Calculated properties

1. PdAg₂Ba [Cmcm], under biaxial strain of -1.6% in the (100) plane: PET-MAD-S 1.6 (machine-learned potential) volume 24.3 Å³/atom
2. MgGeO₃ [R3], R3 ordered phase, 88% dissimilar pairs: rigid-ion Morse (force field) volume 9.7 Å³/atom; vs experimental value: MgGeO3 (C2/c): volume = 10.88 Å³/atom (293 K, diffraction)